DFT results

compound & symmetry & case & method & remark & result & measured \\
\hline
BaFeCoAs2 & I-4m2 & +1.2% biaxial strain in the (100) plane & MACE-MPA-0 (machine-learned potential) & - & volume 20.0 Å^3/atom & - \\
RuCuGa & I4mm & - & PET-OMAD-S (machine-learned potential) & - & E_form -0.03 eV/atom & - \\
FeSb & P63/mmc, hexagonal & ferromagnetically ordered & DFT (PBE) & - & length of lattice vector a 4.016 angstrom; lattice parameter c 5.009 angstrom; ρ 8.431 g/cc; average nearest-neighbor distance 2.570 angstrom & FeSb (NiAs type, P63/mmc): a = 4.06, c = 5.13 Å (composition may deviate from nominal); FeSb (hexagonal, P63/mmc): density = 8.05 g/cm³ (X-ray diffraction) \\
InAl2Sb2As & Imm2, orthorhombic & - & DFT (PBEsol) & - & computed VBM–CBM gap 0.70 eV & - \\
In9Ga3Se6TeS5 & P31m, trigonal & -1% (0001) biaxial strain & PBE0@PBE & - & computed Eg^dir 2.159 eV & - \\
CsPbClI2 & Pmmm & - & HSE06@PBE & - & computed VBM–CBM gap 3.06 eV & - \\
Cu & - & under uniaxial strain of +2.4% in the [111] direction, other dimensions fixed & DFT (PBE) & - & DOS near EF (about ±0.2 eV) 0.295 states/eV per atom; Fermi-surface average of vF 10.95 10⁵ m/s; E_strained − E_unstrained 4.882 meV per atom; uniaxial stress σ (positive in tension) 4.950 GPa & - \\
Ga2TeSe & P-3m1 & P-3m1 order with 15% unlike pairs & PBE+D3(BJ) & - & ρ 5.268 g/cc; average nearest-neighbor distance 2.517 angstrom; length of lattice vector a 3.935 angstrom; lattice parameter c 32.55 angstrom & - \\
Ca2HgSb & Fm-3m, cubic & +2% (111) biaxial strain & DFT-LDA & - & volume 26.0 Å^3/atom & - \\
ZrSi4C2Ge3 & R3m, rhombohedral & - & rev-vdW-DF2 & - & E_form 0.21 eV/atom & - \\
LaGeNO2 & I212121, orthorhombic & - & SCAN & doubtful: it includes the strain energy of another functional's geometry & E_form -2.07 eV/atom & - \\
TiTe2 & - & 2D sheet, in-plane εxx = εyy = +3.6% & CHGNet 0.3.0 (machine-learned potential) & - & E_strained − E_unstrained 3.475 meV per atom; average in-plane stress (tensile positive) 0.398 N/m & - \\
ordered In0.5Al0.5P0.5Sb0.5 & P-4m2, tetragonal & -3% [100] uniaxial strain & WC & without LO-TO splitting & highest optical phonon frequency at Γ 383 cm-1 & - \\
Ti4Si3Ge & P2/m & -1.2% biaxial strain in the (001) plane & DFT (r2SCAN) & - & computed VBM–CBM gap 0.00 eV & - \\
MgTiO3 & C2/c & - & rigid-ion Morse (force field) & - & bulk elastic modulus 72 GPa & MgTiO3 (R-3): bulk modulus = 161 GPa (single crystal, high-pressure single-crystal X-ray diffraction) \\
Ge5Sn7 & P3m1, trigonal & - & DFT (PBE) & - & volume 31.2 Å^3/atom & - \\
TaO2F & P42/mmc & -0.8% biaxial strain in the (100) plane & DFT (PBEsol) & - & E_strained − E_unstrained 3.945 meV per atom; avg. in-plane stress (+ = tension) -4.855 GPa & - \\
BaCd4La & F-43m & - & PET-MAD-S 1.6 (machine-learned potential) & - & bulk elastic modulus 42 GPa & - \\
CdCuSn2O6 & R3, rhombohedral & - & hybrid DFT (HSE06) & - & computed VBM–CBM gap 0.00 eV & - \\
ordered CuAl0.25Ga0.75O2 & P-3m1, trigonal & - & MACE-MPA-0 (machine-learned potential) & - & stiffness matrix element C44 31.97 GPa & - \\
Ga4Se3S & P3m1 & - & DFT-LDA & doubtful: it includes the strain energy of another functional's geometry & E_form -0.58 eV/atom & - \\
fcc Co & - & - & DFT (PBE) & - & magnetic moment per atom 1.62 μB/atom & saturation moment per atom = 1.7 μB (close-packed cubic) \\
half-Heusler HfCoBi & - & - & MACE-MPA-0 (machine-learned potential) & - & minimum optical phonon frequency ω_min at the Γ point (imaginary modes negative) 138.4 cm-1 & - \\
ordered Ge0.25Sn0.75S1.75Te0.25 & R3m, rhombohedral & - & SevenNet-0 (machine-learned potential) & - & Hill shear modulus 16.36 GPa; polycrystalline Young's modulus (Hill) 42.37 GPa; stiffness matrix element C11 54.43 GPa; stiffness matrix element C12 20.87 GPa; stiffness matrix element C13 22.40 GPa; stiffness matrix element C33 72.33 GPa & - \\